Simulation summary

When the (11-20) trigonal GeSi3C3Sn surface in P3m1 (slab thickness = 8.3 Å) is calculated with PBE (remark: doubtful: the gap is so narrow that the bands may be crossed or inverted), the calculated band gap Eg is 0.1 eV.
We ran PBEsol on a film, in (11-20) orientation, of ScBC (roughly 7 angstroms thick) and found that its calculated band gap Eg is 0.0 eV.
Experimentally, LaC2 (I4/mmm) has a band gap of 0 eV (a metal, no gap). When orthorhombic LaC2 in Fmmm is calculated with optB86b-vdW, the calculated band gap Eg is 0.0 eV.
We ran PBE0@PBE on SbAs7S12 in Pm and found that its calculated band gap Eg is 2.2 eV.
We ran LDA on a two-dimensional crystal of monoclinic Bi3SbSe3Te3 in Pm (2-layer) and found that its calculated band gap Eg is 0.4 eV.
As measured, bulk YbS (Fm-3m) has a band gap of 1.1 eV. When the (001) rock salt YbS surface in Fm-3m (slab thickness = 14.1 Å) is calculated with HSEsol (remark: 4f levels left out), the calculated band gap Eg is 2.8 eV.
We ran HSE06@PBE on a two-dimensional crystal of orthorhombic Mo2STe3 in Pmc21 (layer count 1) and found that its calculated band gap Eg is 1.7 eV.
When rhombohedral CrVO3 in R3c is calculated with HSE03 (remark: not the ground state), the calculated band gap Eg is 2.3 eV.
When rhombohedral Na2Ba6BiSbO12 in R-3 is calculated with PBE+D3, the calculated band gap Eg is 2.4 eV.
When a film, in (010) orientation, of Fe3Co (approximately 8 Å thick, {110} in cubic notation, with palladium replacing the outermost cobalt) is calculated with LDA, the calculated band gap Eg is 0.0 eV.
Experimentally, bulk GeTe (amorphous) has an optical gap of 0.7 eV (298 K, Tauc extrapolation, optical absorption). We ran LDA on a two-dimensional crystal of orthorhombic GeTe in Ibam (2-layer) (remark: doubtful: the gap is so narrow that the bands may be crossed or inverted) and found that its calculated band gap Eg is 0.0 eV.
We ran r2SCAN on rhombohedral In2PSb in R3m and found that its calculated band gap Eg is 0.0 eV.
We ran PBEsol on monoclinic Co6Pd in C2/m and found that its calculated band gap Eg is 0.0 eV.
We ran HSE06 on a film, in (001) orientation, of PbSe (thickness of about 9 Å, with substitution of the outermost Pb by Mg) and found that its calculated band gap Eg is 0.9 eV.
We ran PBE on cubic Be4Se3S in P-43m and found that its calculated band gap Eg is 2.6 eV.
We ran r2SCAN+D3(BJ) on a two-dimensional crystal of trigonal TiPBr in P3m1 (2-layer) and found that its calculated band gap Eg is 1.0 eV.